| Formula | Symmetry | Case | Theory | Atomic volume [A^3/atom] | observed |
|---|---|---|---|---|---|
| Nb11Os | Immm, No. 71 | at 12 GPa | LDA | 16.0 | - |
| Ba3Ca | Fm-3m | - | r2SCAN+SOC | 58.9 | - |
| NbRhIr2 | P4/mmm, No. 123 | - | LDA | 14.2 | - |
| Zr4Al5B3 | P-6m2, No. 187 | - | TM | 15.0 | - |
| CuRh3Al4 | Im-3m, No. 229 | - | r2SCAN-L | 13.3 | - |
| Cu2Al | Fm-3m, No. 225 | - | r2SCAN | 14.9 | - |
| orthorhombic BaF2 | Pnma, No. 62 | - | PBEsol | 17.4 | BaF2 (Fm-3m): volume = 19.86 Å³/atom (diffraction) |
| MgCdZn3Te5 | R3m, No. 160 | - | HSE06 | 31.2 | - |